First-principles data

* Heusler Co2FeGa: GGA-PBEsol volume 11 Å^3/atom [expt.: volume 11.80 Å³/atom (diffraction)]
* Li2Lu2Pd2SiGe in R3m, 1 + 1 superlattice: r²SCAN theoretical energy band gap 0.5 eV